hcp aluminium by DFT-PBE -> volume 16.6 Å³/atom; vs observed: Al (Fm-3m): volume 16.60 Å³/atom (diffraction)
stannite Cu₂CdSiTe₄ (I4̄2m), under 2 GPa by DFT-HSE06 -> calculated smallest direct gap 1.366 eV
monoclinic In₆AlN₇ (C2/m) by SevenNet-l3i5 (machine-learned potential) -> lowest optical phonon at the zone centre (negative if imaginary) -249.4 cm⁻¹
NbMoPt2 (Pm), +1% biaxial strain in the (001) plane by DFT-r2SCAN -> lattice constant a 5.696 Å, lattice constant b 4.600 Å, lattice constant c 5.623 Å, density 15.08 g/cm³, mean distance to the nearest neighbour 2.762 Å, shortest distance from Nb to its first shell of neighbours 2.702 Å
hexagonal RbAu₄Tl₆ (P6̄m2) by DFT-r2SCAN -> volume 26.7 Å³/atom
Ti2V2CN (C2/m) by DFT-r2SCAN -> volume 11.7 Å³/atom
monoclinic Ge₂Sb₂Se₅ (Cm) by DFT-PBE -> volume 27.6 Å³/atom
CaMnSe3 (I4/m) by SevenNet-l3i5 (machine-learned potential) (remark: not the ground state; doubtful: it relaxed to a cell whose proportions differ from the given one's by over 8%) -> formation energy -0.89 eV/atom
cubic Sn₂ScTaO₆ (Fm3̄m), under 20 GPa by DFT-r2SCAN -> volume 12.2 Å³/atom
Au2ZnSiS4 (I-42m) by DFT-r2SCAN -> volume 20.4 Å³/atom
rhombohedral Y₂ScInN₄ (R3m) by LDA (VWN) -> hole mass (harmonic mean over directions) 0.424 m_e
Pb2CdFeO4 (Pmmm) by MACE-MPA-0 (machine-learned potential) -> volume 16.1 Å³/atom
orthorhombic W₃MoSe₈ (Pmm2) by DFT-r2SCAN (remark: doubtful: it includes the strain energy of another functional's geometry) -> formation energy -0.62 eV/atom
SnZn2Se2Te (P3m1) by DFT (LDA) (remark: doubtful: it relaxed to a cell whose proportions differ from the given one's by over 8%) -> formation energy -0.31 eV/atom
orthorhombic ZrWTi₂O₈ (Pmmm) by DFT-PBE -> formation energy -2.74 eV/atom
CdSnSb2 (P3m1), +2% uniaxial strain along [0001] by SevenNet-0 (machine-learned potential) -> energy relative to the unstrained cell 1.418 meV/atom, uniaxial stress, positive in tension 0.644 GPa
InAl5N6 (Cm), +2.4% biaxial strain in the (100) plane, other dimensions held by DFT-r2SCAN -> mean distance to the nearest neighbour 1.930 Å, shortest distance from In to its first shell of neighbours 2.116 Å, longest distance from In to its first shell of neighbours 2.155 Å
monoclinic In₂Au₂O₃S₃ (C2), +2% (100) biaxial strain, out-of-plane dimension fixed by HSE06@PBE -> calculated band gap 0.88 eV
CrGeSeTe (R3m) by MACE-MPA-0 (machine-learned potential) -> volume 23.5 Å³/atom
LiGaGe-type lithium zinc antimonide, under 1.5 GPa by DFT-PBE -> calculated smallest direct gap 0.406 eV
GaP (gallium(III) phosphide), under 3 GPa by GW (G₀W₀@PBE) -> calculated band gap 2.14 eV; vs observed: GaP (F-43m) at ambient pressure: band gap 2.26 eV (approximate)
monoclinic VNbO₄ (Cm) by AM05 -> net magnetic moment 0.29 μB/atom
RbKMg2F6 (Fm-3m) by DFT-PBE -> density 3.481 g/cm³, mean distance to the nearest neighbour 2.215 Å, lattice constant a 8.183 Å, mean distance from the Mg site to its 6 nearest neighbours 2.046 Å
K2CaC2O6 (R-3m) by DFT-PBE -> static dielectric constant 7.6